DFT results

r2SCAN+D3(BJ) predicts that GaTa2Se2 (#166) has a volume per atom of 19.5 Å³/atom.

r2SCAN+SOC gives SnIn3Ag8 (#160) a volume per atom of 20.1 Å³/atom.

PBEsol gives MgCu2SiSSe3 (#8) a volume per atom of 20.8 Å³/atom.

PBEsol gives Cu2Ni2Co3 (#160) (at 9 gigapascals) a volume per atom of 10.2 Å³/atom.

r²SCAN gives Ti3VAu2 (Cm) a volume per atom of 16.3 Å³/atom.

HSE06+D3 gives CH5NO2 (#7) (at 4 gigapascals) a volume per atom of 7.4 Å³/atom.

PBEsol gives VW2Si6 (Immm) (at 8 GPa) a volume per atom of 12.7 Å³/atom.

PBEsol gives AgInCdSiSe4 (I-4) a volume per atom of 28.0 Å³/atom.

MS0 gives anatase (titanium dioxide) a volume per atom of 11.5 Å³/atom. As measured, it has a volume of 11.35 Å³/atom (298 K, diffraction).

MS-B86bl gives cubic strontium ferrate(IV) (parallel (FM) spin order) a volume per atom of 11.5 Å³/atom.

r2SCAN-L gives Al6IrY (#123) a volume per atom of 18.5 Å³/atom.

PBEsol predicts that MnTiAs (#189) (parallel (FM) spin order) has a volume per atom of 13.4 Å³/atom.

MACE-MPA-0 (machine-learned potential) gives A15 AuNb3 a volume per atom of 17.8 Å³/atom. When AuNb3 (Pm-3n) is measured, the volume is 17.73 Å³/atom (diffraction).

HSE06 predicts that VMgSbO6 (#8) has a volume per atom of 11.7 Å³/atom.

SG4 predicts that CaLaIr3Rh (R-3m) has a volume per atom of 18.0 Å³/atom.

TPSS gives IrTi (#123) (-1.6% strain applied along the [001] axis) a volume per atom of 14.8 Å³/atom. In the lab, unstrained IrTi (P4/mmm) shows a volume of 15.21 Å³/atom (diffraction).

PBEsol predicts that Co2Ti (#141) has a volume per atom of 11.5 Å³/atom. In experiments on Co2Ti (Fd-3m), the volume is 12.55 Å³/atom (diffraction).

HSE06 gives ZnCd2MgTe4 (#160) (R3m ordered phase, 30% dissimilar pairs) a volume per atom of 33.3 Å³/atom.

PBEsol predicts that BiBa (#187) has a volume per atom of 43.9 Å³/atom.

HSE06 gives Rb2SnPbAsBi (#8) a volume per atom of 38.3 Å³/atom.

r²SCAN predicts that TiPtAl2 (P4/mmm) has a volume per atom of 15.2 Å³/atom.

r2SCAN+rVV10 gives Al5Cu2Ti (#139) a volume per atom of 14.2 Å³/atom.

PBEsol predicts that Al6P4SbAs (C222) has a volume per atom of 22.1 Å³/atom.

r2SCAN+D3(BJ) predicts that W3MoSe4Te4 (Cm) (+2% uniaxial strain along [100]) has a volume per atom of 23.7 Å³/atom.

LDA gives ZnHg2La (#225) a volume per atom of 22.6 Å³/atom.

MACE-MPA-0 (machine-learned potential) gives palladium sulfide (#194) (+1% (0001) biaxial strain) a volume per atom of 16.8 Å³/atom. Experimentally, unstrained PdS (P42/m) has a volume of 17.08 Å³/atom (diffraction).

MACE-MPA-0 (machine-learned potential) predicts that RbCrVCl6 (P-31c) has a volume per atom of 29.4 Å³/atom.

PBEsol gives CoTi5 (#123) a volume per atom of 15.2 Å³/atom.

PET-OMat-S (machine-learned potential) gives Au5Mn (#38) (remark: not the ground state) a volume per atom of 17.6 Å³/atom.

PBEsol gives GaRhZr (#194) a volume per atom of 16.0 Å³/atom.

PBEsol gives Ga6NiEu (#123) a volume per atom of 17.4 Å³/atom.

LDA gives InNaAs (#2) a volume per atom of 24.3 Å³/atom.